DFT results

Crystal & Symmetry & System & Theory & Remark & Result & measured \\
\hline
tetragonal intermetallic RuFe2Ni & No. 123 & - & DFT (PBE) & - & lowest q = 0 optical phonon frequency ν_opt (minus sign if imaginary) 142.2 cm⁻¹ & - \\
monoclinic hafnium vanadium titanium silicide Hf2VTiSi4 & No. 6 & - & DFT (r2SCAN) & - & density of states within about 0.4 eV of the Fermi energy 0.426 states/eV per atom & - \\
tetragonal Nb2Cr2CN(110) slab & No. 99 & thickness t = 6.4 Å & DFT (r2SCAN) & - & WF 3.99 eV & - \\
monoclinic BiSbSeTe2 & No. 12 & 2D sheet, layer count 1 & PBE+D4 & - & formation energy -0.17 eV atom⁻¹ & - \\
orthorhombic Al4As3Sb & No. 25 & - & DFT (PBEsol) & - & electron effective mass m* 0.20 mₑ & - \\
hexagonal tungsten chromium sulfide WCrS4 & No. 187 & neutral sulfur vacancy defect (next to 3 Cr), supercell size: 24 atoms, reference: pure elements & rVV10 & doubtful & formation enthalpy 2.23 eV & - \\
face-centered cubic Al(001) slab & - & thickness t = 8.1 Å & DFT (PBE) & - & WF 4.34 eV & work function = 4.41 eV (fcc, (001) face) \\
trigonal Mg4GeSiO8 & No. 156 & neutral oxygen vacancy defect (site 4 of 4), 28-site supercell & DFT (PBEsol) & - & max. displacement of host atoms 0.269 Å & - \\
orthorhombic magnesium cadmium fluoride MgCdF4 & No. 65 & neutral magnesium vacancy defect, 24-atom supercell at +1.5% (010) epitaxial strain, {110} in tetragonal indexing & DFT (PBEsol) & - & mean outward relaxation of the nearest neighbours around the defect 0.267 Å; max. displacement of host atoms 0.311 Å & - \\
tetragonal InGa4AsP4 & No. 82 & - & PET-OMat-S+D3(BJ) (machine-learned potential) & - & elastic stiffness c44 56.05 GPa; max. Γ phonon freq. (computed cell) 376.7 cm⁻¹; formation energy referenced to the I-4 phases of InGa4As5 and InGa4P5 1.239 meV/atom; ν (Hill average) 0.263; HV (empirical estimate) 6.387 GPa; longitudinal sound velocity vl (polycrystalline) 5.382 km s⁻¹ & - \\
trigonal SnSi2Ge3 & No. 156 & neutral silicon-on-germanium antisite defect (next to 3 Si and 1 Sn), supercell size: 24 atoms, reference: pure elements & PET-OMAD-S (machine-learned potential) & - & formation enthalpy 0.11 eV & - \\
aluminum nitride AlN & - & (11-20)-oriented film, t ≈ 11 Å, outermost Al atoms replaced with In & DFT (PBE) & - & mean NN distance 1.929 Å; thickness excluding van der Waals radii 9.811 Å; dNN between a substituted site and the rest of the film 2.142 Å & - \\
rock-salt ScN & Fm-3m & (110) surface, 11.1 Å film & DFT (PBE) & - & density of states within about 0.2 eV of the Fermi energy 0.063 states/eV per atom & - \\
tetragonal WMoGe2Si2(110) slab & No. 99 & thickness t = 4.6 Å & DFT (PBE) & - & WF 4.54 eV & - \\
monoclinic Pt2Se2TeS & No. 6 & - & PET-OMat-S (machine-learned potential) & doubtful: it includes the strain energy of another functional's geometry & formation energy referenced to the P3m1 phases of PtSeTe and PtSeS 12.87 meV/atom & - \\
Al2SeS & - & arsenic substituting for selenium in a sheet, 1 in every 9 substituted & DFT (PBE) & doubtful & electron affinity (EA) 5.24 eV & - \\
hcp Ru(0001) slab & No. 194 & thickness t = 6.4 Å & DFT (PBEsol) & - & mean NN distance 2.571 Å; distance between the top and bottom atomic planes of the slab 4.098 Å; smallest interatomic separation 2.571 Å & - \\
tetragonal ZrGeO4(100) slab & No. 119 & thickness t = 5.8 Å & PET-OMat-S (machine-learned potential) & - & surface energy 0.69 J/m^2 & - \\
6R-PbI2 & - & 2D sheet, 2 layers thick & r2SCAN+D3(BJ) & - & calculated E_gap 2.87 eV & PbI2 (P63mc): optical gap = 2.58 eV (nanostructure, 3 layers, 3 nm, 4 K, exciton photoluminescence peak wavelength) \\
monoclinic In2Al2S5O(100) slab & No. 5 & thickness t = 4.5 Å & DFT (r2SCAN) & - & surface energy 0.55 J/m^2 & - \\
2H-MoS2 & - & neutral molybdenum vacancy defect, biaxially strained by +1% in the (0001) plane, supercell of 24 atoms, molybdenum-rich & MACE-MPA-0+D3(BJ) (machine-learned potential) & - & formation enthalpy 5.69 eV & - \\
TaNbCN & R3m & O substituting for N, 25% O & DFT (PBEsol) & - & cell parameter a 3.133 Å; unit-cell edge length c 15.43 Å; average distance from the dopant site to its 6 nearest neighbors 2.327 Å; atomic volume change ΔΩ/Ω0 0.884 % & - \\
MgSn4GeO6 & - & 2D sheet & hybrid DFT (HSE06) & doubtful: it includes the strain energy of another functional's geometry & mixing energy relative to isostructural MgSn5O6 and MgGe5O6 sheets 1.277 meV/atom & - \\
orthorhombic GeSc2Se3S & No. 44 & - & PET-OMAD-S (machine-learned potential) & - & volume 22.1 Å³ per atom & - \\